crystal, space group, system, theory, remark, result, measured
orthorhombic SrLaCuSe3, Pnma, -, r²SCAN, -, magnetic moment 0.00 μB/atom, -
tetragonal RhPd2, I4/mmm, -, r²SCAN, -, elastic shear modulus 89 GPa; tensile modulus 232 GPa, -
AgAlTeSe, I212121, -, G0W0 with spin-orbit coupling, -, calculated band gap Eg 2.22 eV, -
tetragonal Fe8Co, I4/mmm, (321) slab, r²SCAN, -, work function φ 4.05 eV, -
tetragonal Ta8Ru, I4/mmm, -, r²SCAN, -, crystallographic density Dx 16.38 g/cm3; energy relative to the most stable decomposition products 8 meV atom⁻¹; cohesive energy per atom 7.92 eV atom⁻¹; DOS at the Fermi level 0.93 per eV per atom, -
MgSnP2, I-42d, (211) surface, r²SCAN, -, γ_surf 0.88 J/m², -
orthorhombic Ca2Ga3, Cmcm, (010) slab, r²SCAN, "on (010), next to Ca", r2SCAN H2(g) dissociative chemisorption barrier 0.313 eV; dissociation barrier of adsorbed H2 (r2SCAN) 0.36 eV; r2SCAN transition-state energy for H2 dissociation 0.31 eV, -
CuSn2, Fm-3m, -, GGA-PBEsol, -, elastic shear modulus 13 GPa; tensile modulus 36 GPa, -
B2 SmRh, -, -, r²SCAN, -, ΔEf -0.77 eV atom⁻¹, -
monoclinic Cu2NiSnO4, C2/m, -, r²SCAN, -, volume per atom 12.1 Å^3/atom, -
rhombohedral Bi2MgMnO6, R3, -, r²SCAN, -, bulk elastic modulus 115 GPa, -
orthorhombic Pb3ZrTi2O9, Pmm2, -, HSE, -, calculated band gap Eg 3.40 eV, -
Gd3Al5O12, Ia-3d, interstitial B, r²SCAN, -, binding energy of a single interstitial B atom -5.70 eV; volume change on inserting one B atom 15.4 Å³; change in total magnetization of the cell upon insertion of one B atom 1 μB, -
tetragonal BaMn2Ge2, I4/mmm, -, r²SCAN, -, maximum local magnetic moment 3.92 μB; saturation magnetic polarisation Js 0.00 T; Fermi-level spin polarization magnitude 0.00 %; energy gain of the FM state over the most stable alternative spin configuration -92 meV per magnetic atom, "ordered moment 3.66 μB (for Mn, 2 K, neutron powder diffraction)"
Dy5SiS5, C2/m, (010) surface, RPBE, -, "RPBE E_ads(NH3, molecular) -0.74 eV", -
cubic ZnIn7Ga24N32, P-43m, -, r2SCANh, -, volume per atom 12.2 Å^3/atom, -